Computed values

According to GGA-PBEsol, spinel CuIr2S4 (-4.5% biaxial (001) strain at constant perpendicular cell length) (remark: doubtful) has a density of electronic states g(E) within roughly 0.4 eV on either side of the Fermi level of 0.443 states/eV per atom.
According to DFT-LDA, trigonal Ge11Pb5 in P3m1 (remark: doubtful: the k-mesh, or the interpolation on it, may be too coarse) has a density of electronic states g(E) within roughly 0.4 eV on either side of the Fermi level of 0.227 states/eV per atom.
According to rev-vdW-DF2, trigonal Mo3NbS7Se in P3m1 has a density of electronic states g(E) within roughly 0.4 eV on either side of the Fermi level of 0.191 states/eV per atom.
At the PW91 level, hexagonal CuMg2 in P6222 shows a density of electronic states g(E) within roughly 0.4 eV on either side of the Fermi level of 0.320 states/eV per atom.
According to PBE+D3, tetragonal Ba2H8HgSn in P4mm has a density of electronic states g(E) within roughly 0.4 eV on either side of the Fermi level of 0.097 states/eV per atom.
At the r2SCAN+rVV10 level, tetragonal CWZr in P42/mcm shows a density of electronic states g(E) within roughly 0.4 eV on either side of the Fermi level of 0.441 states/eV per atom.
According to rSCAN, hexagonal Cd5Pd5Sr2 in P-6m2 (+2.4% biaxial (0001) strain at constant perpendicular cell length) has a density of electronic states g(E) within roughly 0.4 eV on either side of the Fermi level of 0.396 states/eV per atom.
At the GGA-PBEsol level, HfVTi2O8 in Cmmm (-0.8% uniaxial strain along [100]) (remark: doubtful) shows a density of electronic states g(E) within roughly 0.4 eV on either side of the Fermi level of 0.275 states/eV per atom and a DOS spin polarization near E_F of 90.60 %.
At the GGA-PBEsol level, monoclinic Nb2O8TiV in C2/m ([010]–[001] shear strain: +4.5%) shows a density of electronic states g(E) within roughly 0.4 eV on either side of the Fermi level of 0.461 states/eV per atom, a DOS spin polarization near E_F of 52.78 %, a maximum spin magnetic moment on a single atom of 1.598 Bohr magnetons, an E(ε) − E(0) of 6.825 meV/atom and a shear component of the stress tensor of 4.446 GPa.
At the GGA-PBE level, hexagonal molybdenum monocarbide (MoC) in P63/mmc (fixed MoN cell) shows a density of electronic states g(E) within roughly 0.4 eV on either side of the Fermi level of 0.343 states/eV per atom.
At the rev-vdW-DF2 level, monoclinic ordered W0.25Mo0.75Te2 in Pm (+3% biaxial (001) strain at constant perpendicular cell length) shows a density of electronic states g(E) within roughly 0.4 eV on either side of the Fermi level of 0.383 states/eV per atom.
At the DFT-LDA level, La3Rh2 in R-3 shows a density of electronic states g(E) within roughly 0.4 eV on either side of the Fermi level of 0.838 states/eV per atom.
According to WC, tetragonal Ge3MoSi5W3 in P4mm ((001) biaxial strain, ε = +2.4%) has a density of electronic states g(E) within roughly 0.4 eV on either side of the Fermi level of 0.158 states/eV per atom.
According to DFT-LDA, cubic iron (Fe) in Im-3m (spins antiparallel between neighbouring (110) planes) (remark: doubtful: the cells may differ in a second way, such as a distortion that only some of them made, so their differences needn't come from the stated change) has a density of electronic states g(E) within roughly 0.4 eV on either side of the Fermi level of 1.589 states/eV per atom, a maximum spin magnetic moment on a single atom of 0.000 Bohr magnetons and an energy relative to the ferromagnetically initialized state of -100.2 meV per Fe atom. As measured, Fe (Im-3m) has an ordered moment of 2.2 μB (for Fe, neutron scattering).
At the DFT-LDA level, Ti2NbVO8 in C2/m (at 6 GPa) shows a density of electronic states g(E) within roughly 0.4 eV on either side of the Fermi level of 0.402 states/eV per atom, a DOS spin polarization near E_F of 62.79 % and a maximum spin magnetic moment on a single atom of 1.158 Bohr magnetons.
At the TPSS level, orthorhombic CoPt3Si8 in Cmmm (uniaxially strained by +3% along [001]) shows a density of electronic states g(E) within roughly 0.4 eV on either side of the Fermi level of 0.203 states/eV per atom.
At the GGA-PBE level, orthorhombic Nb3O8Zr in C222 shows a density of electronic states g(E) within roughly 0.4 eV on either side of the Fermi level of 0.384 states/eV per atom.
At the rev-vdW-DF2 level, trigonal ordered TiS1.5Te0.5 in P3m1 (remark: doubtful) shows a density of electronic states g(E) within roughly 0.4 eV on either side of the Fermi level of 0.639 states/eV per atom.
According to GGA-PBE, monoclinic ordered Si0.5Ge0.25Sn0.25 in Cm ((001) biaxial strain, ε = +1%) has a density of electronic states g(E) within roughly 0.4 eV on either side of the Fermi level of 0.087 states/eV per atom, an E(ε) − E(0) of 2.291 meV/atom and an avg. in-plane stress (+ = tension) of 1.457 GPa.
According to GGA-PBE, cubic LiMn4NaS8 in F-43m (remark: doubtful) has a density of electronic states g(E) within roughly 0.4 eV on either side of the Fermi level of 0.471 states/eV per atom and a DOS spin polarization near E_F of -87.98 %.
According to LAK, HfFe6Ga6 in Immm has a density of electronic states g(E) within roughly 0.4 eV on either side of the Fermi level of 0.375 states/eV per atom, a DOS spin polarization near E_F of 6.71 % and a maximum spin magnetic moment on a single atom of 2.518 Bohr magnetons.
At the GGA-PBE level, orthorhombic O8TiVW2 in Immm ((001) biaxial strain, ε = -2.4%) (remark: not the ground state) shows a density of electronic states g(E) within roughly 0.4 eV on either side of the Fermi level of 0.389 states/eV per atom, a DOS spin polarization near E_F of 17.29 %, a maximum spin magnetic moment on a single atom of 1.197 Bohr magnetons and an avg. in-plane stress (+ = tension) of -16.25 GPa.
At the revPBE level, Ruddlesden-Popper Sr3Mo2O7 in I4/mmm shows a density of electronic states g(E) within roughly 0.4 eV on either side of the Fermi level of 0.385 states/eV per atom.
At the PBE+D4 level, cubic Bi3Sr4 in I-43d (remark: doubtful) shows a density of electronic states g(E) within roughly 0.4 eV on either side of the Fermi level of 0.549 states/eV per atom.